Simulation summary

MACE-MPA-0 (machine-learned potential) gives MnPt5Sb (P4/mmm) a mean atomic volume of 17.1 Å3/atom.

PBEsol predicts that Y7In2Se3 (C2/m) (+1.5% biaxial strain in the (001) plane) has a total energy per atom referenced to zero strain of 2.909 meV/atom and a mean in-plane stress σ∥ (positive = tensile) of 1.178 GPa.

PET-MAD-S 1.6 (machine-learned potential) predicts that WCo3Si5 (I-4m2) (+1.6% biaxial strain in the (001) plane) has a mean atomic volume of 13.4 Å3/atom.

HSE06+D3 gives LaFCl2 (P63/mmc, no. 194) ((0001)-plane biaxial strain: +1.6%) (remark: doubtful: two programs disagree under rev-vdW-DF2) a calculated Eg^dir of 5.993 eV.

PBEsol gives SrCaPtCuAl4 (C2) (C2 order) a formation enthalpy of -0.56 eV/atom.

PBEsol+DMFT predicts that NiPt4Co2Ru (P2/m, no. 10) has a largest paramagnetic-state d-shell local moment at long times of 1.236 μ_B, a largest instantaneous d-shell magnetic moment of 1.783 μ_B and a quasiparticle mass renormalisation of 2.232.

LDA predicts that TaCs3O2S2 (Imm2, no. 44) (remark: doubtful: it includes the strain energy of another functional's geometry) has a formation enthalpy of -1.91 eV/atom.

PBEsol gives InRuZrSc (P4mm, no. 99) a calculated electronic band gap of 0.00 eV.

MS1 gives WP (P63/mmc) a mean atomic volume of 17.6 Å3/atom. When WP (Pnma) is measured, the volume is 14.39 Å³/atom (diffraction).

r2SCAN gives S (P3221, no. 154) ((11-20)-plane biaxial strain: +1.5%) a hole effective mass (harmonic mean over directions) of 1.607 m0.

LDA gives Co6VGe (P4/mmm, no. 123) (-1.5% biaxial strain in (001), no Poisson relaxation) a mean density of states in a window of roughly ±0.2 eV centred on EF of 1.418 states/eV per atom, a spin polarization ratio near the Fermi energy of -6.45 % and a maximum site-projected spin moment of 1.037 μ_B.

PBEsol predicts that Ba2MgMoO6 (P4/mmm) (P4/mmm order with 67% unlike pairs) has a mean atomic volume of 13.2 Å3/atom.

HSE06 gives BiIn2Au6 (C2/m, no. 12) a mean density of states in a window of roughly ±0.2 eV centred on EF of 0.299 states/eV per atom.

PBEsol predicts that Bi2PbO6 (P-31m, no. 162) has a lowest zone-center optical phonon frequency (negative if imaginary) of 71.65 cm⁻¹.

PBEsol gives AlNiGe (F-43m, no. 216) a bulk elastic modulus of 133 GPa.

r2SCAN predicts that CuMgSb2 (P4/nmm, no. 129) has a mean atomic volume of 21.8 Å3/atom.

HSE06 gives SiGeO4 (I-4, no. 82) a calculated electronic band gap of 6.83 eV.

r²SCAN+rVV10 predicts that Re2HfS3Se2Te (Cm, no. 8) (-2.4% biaxial strain in (001), no Poisson relaxation) has a hole effective mass (harmonic mean over directions) of 1.498 m0 and a mean in-plane stress σ∥ (positive = tensile) of -5.583 GPa.

PET-OMat-S (machine-learned potential) predicts that In7P6Sb (R3m) has a formation enthalpy of -0.19 eV/atom.

rev-vdW-DF2 predicts that Ga2S2Se (R-3m, no. 166) (lattice fixed to that of Sc2S2Se) has a mean density of states in a window of roughly ±0.2 eV centred on EF of 0.272 states/eV per atom.

PBEsol predicts that TiZrWSe6 (Cm, no. 8) has a mean density of states in a window of roughly ±0.2 eV centred on EF of 0.538 states/eV per atom.

rVV10 predicts that TaRbF6 (Cmme, no. 67) (under 2.5 GPa pressure) has a mean atomic volume of 15.1 Å3/atom.

r2SCAN predicts that scheelite-type MoBaO4 (I41/a, no. 88) (-3% [100] uniaxial strain) (remark: doubtful) has an electron band mass of 2.53 m0.

HSE06 gives Al2SbP (I-42d, no. 122) (under 1 GPa pressure) a strong-absorption onset (α = 10 μm⁻¹) of 3.041 eV, an optical reflectance for 589 nm light of 27.29 %, a n at 589 nm of 3.186, an extinction coefficient k at 589 nm of 0.076, a n at 193 nm of 1.482 and an extinction coefficient k at 193 nm of 2.767.

r2SCAN gives Mg5ZnSe3Te3 (P3m1) (-0.75% biaxial strain in the (11-20) plane) a hole effective mass (harmonic mean over directions) of 0.410 m0, a total energy per atom referenced to zero strain of 0.705 meV/atom and a mean in-plane stress σ∥ (positive = tensile) of -0.518 GPa.

MACE-MPA-0 (machine-learned potential) predicts that ScMo5 (C2/m) has a VRH shear modulus G of 90.85 GPa, a Young's modulus (Voigt–Reuss–Hill average) of 243.5 GPa, a Hill-averaged Poisson ratio of 0.340, a longitudinal acoustic velocity (polycrystalline average) of 6.502 km/s, a polycrystalline transverse sound velocity of 3.201 km/s and a θD^el of 421.4 K.

HSE06 gives Mg2Zn2SSe3 (P3m1, no. 156) a calculated Eg^dir of 2.910 eV.

GW (G0W0@PBE) predicts that A-La2O3 (+2% [11-20] uniaxial strain) has a calculated electronic band gap of 5.31 eV. In experiments on unstrained La2O3 (hexagonal, P-3m1), the band gap is 5.8 eV.

HSE03 gives Be2KBO3F2 (R-3c, no. 167) (+6.75% shear, axes [11-20] and [0001]) a calculated Eg^dir of 7.856 eV. In the lab, unstrained Be2KBO3F2 (R32) shows an optical gap of 9.7 eV (7 K, lowest).

r2SCAN predicts that W2VSi6 (Immm, no. 71) (+0.8% [100] uniaxial strain) has a mean atomic volume of 13.2 Å3/atom.

PBEsol gives Hf3Ta3Si4 (Amm2) a mean atomic volume of 16.5 Å3/atom.

r2SCAN gives AuRbF4 (P4/mmm, no. 123) a length of lattice vector a of 4.258 Å, a unit cell dimension c of 6.372 Å, a D_calc of 5.152 g/cm3, a mean nearest-neighbour distance of 2.240 Å and a longest Au–X distance (X = first-shell neighbor) of 2.129 Å. Measurements on AuRbF4 (KBrF4 type, I4/mcm) find a density of 5.25 g/cm³ (powder, X-ray density).